We ran PBEsol on Sc3TaO7 in C2221 and found that its volume is 11.6 Å^3/atom.
When HfSnO4 in P21/m is calculated with PBEsol, the volume is 11.5 Å^3/atom.
When strontium iron arsenide (SrFe2As2) in I4/mmm is calculated with PBE (remark: doubtful), the volume is 18.4 Å^3/atom. In experiments on it, the volume is 19.04 Å³/atom (diffraction).
We ran PET-OMat-S (machine-learned potential) on MgCdTe2 in P3m1 and found that its volume is 35.4 Å^3/atom.
We ran PBE on Co2PdNi4 intermetallic in C2/m and found that its volume is 11.7 Å^3/atom.
We ran PET-OMAD-S+D3(BJ) (machine-learned potential) on yttrium scandium nitride (YSc2N3) in I4/mmm and found that its volume is 12.0 Å^3/atom.
When diamond-cubic Ge in Fd-3m is calculated with PBE, the volume is 23.9 Å^3/atom. In the lab, it shows a volume of 22.64 Å³/atom (298 K, diffraction).
When barium tin fluoride (BaSnF4) in P4/nmm is calculated with PBE+D3(BJ), the volume is 17.6 Å^3/atom.
We ran rev-vdW-DF2 on orthorhombic GeSe and found that its volume is 23.6 Å^3/atom. Experimentally, GeSe (Pnma) has a volume of 22.91 Å³/atom (diffraction).
We ran PET-OMat-S (machine-learned potential) on Ta2NbN3 in P-62m and found that its volume is 11.6 Å^3/atom.
We ran SevenNet-l3i5 (machine-learned potential) on Al2In4PAs5 in Cm and found that its volume is 27.0 Å^3/atom.
When NiAl7 intermetallic in Fmmm is calculated with r²SCAN, the volume is 14.8 Å^3/atom.
When In2GaAl3P6 in Cm is calculated with PET-OMat-S+D3(BJ) (machine-learned potential), the volume is 21.9 Å^3/atom.
When Sn8Ge4PbSi3 in P3m1 is calculated with r²SCAN, the volume is 29.3 Å^3/atom.
When V2CO in R-3m is calculated with PBEsol, the volume is 9.0 Å^3/atom.
We ran r²SCAN on indium gallium arsenide (In2Ga3As5) in Cm and found that its volume is 24.9 Å^3/atom.